Computed values

fcc Ca (Fm-3m), at 2 GPa by MACE-MPA-0 (machine-learned potential) => mean atomic volume 38.3 Å^3/atom [measured: Ca (Fm-3m) at ambient pressure: volume 43.63 Å³/atom (299 K, diffraction)]